DFT results

In the lab, GaF3 (R-3c) shows a volume of 11.77 Å³/atom (293 K, diffraction). Calculations on alpha-gallium fluoride with DFT (r2SCAN) yield an atomic volume of 11.6 Å^3/atom. Experiment gives Pb (Fm-3m) a bulk modulus of 43 GPa (300 K). Calculations on face-centered cubic lead with DFT (r2SCAN) yield a bulk modulus B of 45 GPa. Measurements on NaF (Fm-3m) find a bulk modulus of 51.4 GPa (4.2 K). Calculations on rock salt sodium fluoride with PBEsol, Reuss's bound at 300 K, on the crystal relaxed again in that yield a bulk modulus B of 42 GPa. In the lab, PdSn2 (I41/acd) shows a volume of 21.37 Å³/atom (diffraction). Calculations on α-PdSn2 with vdW-DF-cx yield an atomic volume of 21.6 Å^3/atom. With r2SCAN+D3, we obtain for LaFe4Sb12 (space group Im-3) a formation energy of -0.17 eV atom⁻¹. Calculations on MnNb2O6 (manganese niobate) (space group Pbcn) with r2SCAN+rVV10 yield a formation energy of -2.80 eV atom⁻¹. With DFT (LDA), we obtain for TbPO4 (space group I41/amd) (remark: the highest of several in any direction) a LO(Γ) frequency of 1185 1/cm. With B3LYP, we obtain for MoF5 (molybdenum pentafluoride) (space group C2/m) (remark: it relaxed far from the starting structure) a calculated Eg (direct) of 2.81 eV. Experiment gives Cu2Sb (P4/nmm) a formation enthalpy of -2.75 kcal/mol. Calculations on Cu2Sb (space group P4/nmm) with r2SCAN+rVV10 yield a formation energy of 0.02 eV atom⁻¹. Measurements on Co2MnSi (Fm-3m) find a volume of 11.09 Å³/atom (diffraction). Calculations on Heusler Co2MnSi (space group Fm-3m) with DFT (PBE) yield an atomic volume of 11.1 Å^3/atom. Experimentally, BaSnO3 (Pm-3m) has a smallest direct gap of 3.5 eV (cubic perovskite, approximate). Calculations on cubic barium stannate (space group Pm-3m) (on the r2SCAN structure) with an optimally tuned hybrid with spin-orbit coupling yield a calculated Eg (direct) of 3.50 eV. Measurements on UB2 (P6/mmm) find a = 3.131, c = 3.987 Å (AlB2 type). Calculations on AlB2-type uranium diboride with r2SCAN+D3 yield an a of 3.070 Å and a unit-cell parameter c of 4.036 Å.